Simulation summary

| crystal | symmetry | system | method | theoretical band gap [eV] | experimental value |
|---|---|---|---|---|---|
| Pb2 S1 Se1 | P3m1, #156 | - | rSCAN | 1.39 | PbS0.5Se0.5 (alloy, Fm-3m): band gap = 0.33 eV (300 K) |
| Al4 Cu3 Ni1 Ti4 | Pm, #6 | -1.5% biaxial strain in the (001) plane | GGA-PBE | 0.00 | - |
| tungsten mononitride (WN) | P63/mmc, #194 | - | RPBE | 0.00 | - |
| Bi1 Na2 O6 Sb1 | R3, #146 | +1% biaxial strain in the (0001) plane | GW (G₀W₀@PBE) | 3.06 | - |
| Hf1 Ta1 | P-3m1, #164 | - | GGA-PBE | 0.00 | - |
| InAlAsSb | Pmm2 | +1% biaxial strain in the (001) plane | r²SCAN | 0.47 | - |
| Ge4 Si7 Sn3 | Cm, #8 | - | optB88-vdW | 0.31 | - |
| Al1 O6 Sc3 | R-3, #148 | - | r2SCAN0 | 7.09 | - |
| Pd1 S6 Ta2 | - | 2D form, +0.5% biaxial strain in its plane | GGA-PBE | 0.00 | - |
| Cd1 S2 Zn1 | P3m1, #156 | +1% biaxial strain in the (0001) plane | HSE06@PBE | 2.38 | - |
| Al1 Ga1 In1 N3 | P3m1, #156 | +2.25% biaxial strain in the (0001) plane, other dimensions held | HSE06@PBE | 1.58 | - |
| Mo1 Se4 W1 | P-6m2, #187 | -1% biaxial strain in the (0001) plane | LDA | 0.87 | Mo0.5W0.5Se2 (monolayer, P63/mmc): optical gap = 1.63 eV (monolayer, 12 K, photoluminescence) |
| Bi2 Se4 Sn1 | Cccm, #66 | - | GGA-PBEsol | 0.00 | - |
| Se1 Sn1 Te1 | P63mc, #186 | - | r2SCAN+D3(BJ) | 0.00 | - |
| La4 O9 Y2 | C2/m, #12 | -2.25% biaxial strain in the (001) plane, other dimensions held | r²SCAN | 4.25 | - |
| As2 O7 Si1 | P63/m, #176 | - | HSE06@PBE | 4.83 | - |